Simulation summary

When BrCs2I5Mn (space group I4mm, No. 107) is calculated with HSE03, the mean atomic volume is 42.9 A^3/atom.
When Ta3IrNi2 (space group P4/mmm) is calculated with HISS, the mean atomic volume is 14.6 A^3/atom.
When YCuAl (space group C2/m) is calculated with vdW-DF2, the mean atomic volume is 20.6 A^3/atom.
When CdMgS2 (space group Pmn2_1, No. 31) (uniaxially strained by +2.4% along [001]) is calculated with PBEsol, the mean atomic volume is 23.7 A^3/atom.
We ran r2SCAN+D3(BJ) on MgRh5 (space group R32) (at 6 GPa) and found that its mean atomic volume is 13.5 A^3/atom.
When AlAs2Ga5P4 (space group P3m1, No. 156) (uniaxially strained by -1% along [11-20]) is calculated with PBEsol, the mean atomic volume is 21.1 A^3/atom.
We ran LDA on AlCu2Ir (space group I4/mmm, No. 139) and found that its mean atomic volume is 12.4 A^3/atom.
When TiNi2Pb (space group Fm-3m) is calculated with OFR2, the mean atomic volume is 14.5 A^3/atom.
We ran r2SCAN+SOC on HfN6Ta2Zr3 (space group P-6m2, No. 187) and found that its mean atomic volume is 11.4 A^3/atom.
We ran PBEsol on Be2CdS5Zn2 (space group R3m, No. 160) ((11-20) biaxial strain, ε = +1%) and found that its mean atomic volume is 18.3 A^3/atom.
We ran HSE06 on NbTi (space group Fd-3m, No. 227) and found that its mean atomic volume is 17.5 A^3/atom.
When As3B4P (space group P-43m, No. 215) is calculated with LDA, the mean atomic volume is 12.8 A^3/atom.
We ran r2SCAN on Ta5Zr (space group P2/m, No. 10) and found that its mean atomic volume is 18.8 A^3/atom.
When FO3SeTl (space group P2_1/m, No. 11) is calculated with PBEsol, the mean atomic volume is 16.2 A^3/atom.
When AsAu3Te4 (space group I-42m, No. 121) is calculated with r2SCAN+D4, the mean atomic volume is 30.3 A^3/atom.
When HfZrPtSe6 (space group P3m1) is calculated with sX-LDA, the mean atomic volume is 22.8 A^3/atom.
We ran PBEsol on Ac2O3 (space group P-3m1, No. 164) (under 8 GPa) and found that its mean atomic volume is 16.6 A^3/atom. When Ac2O3 (P-3m1) at ambient pressure is measured, the volume is 18.16 Å³/atom (diffraction).
We ran MS-PBEl on 2H-YCuO2 (space group P63/mmc) and found that its mean atomic volume is 15.7 A^3/atom.
When AtCu (space group F-43m, No. 216) is calculated with PBEsol, the mean atomic volume is 29.2 A^3/atom.
We ran rVV10 on AlAsIn5P5 (space group P3m1, No. 156) and found that its mean atomic volume is 26.2 A^3/atom.
When Ge3Si11 (space group R3m, No. 160) (uniaxially strained by +1.6% along [1-100]) is calculated with r2SCAN, the mean atomic volume is 20.8 A^3/atom.
When Pb3HgSnTe5 (space group R3m) is calculated with r2SCAN, the mean atomic volume is 33.0 A^3/atom.
We ran PBEsol on GeSi2 (space group I-4m2) (-2% biaxial strain in the (001) plane) and found that its mean atomic volume is 20.3 A^3/atom.
We ran PET-MAD-S 1.6 (machine-learned potential) on HfN4TaTi2 (space group Pmm2, No. 25) and found that its mean atomic volume is 10.2 A^3/atom.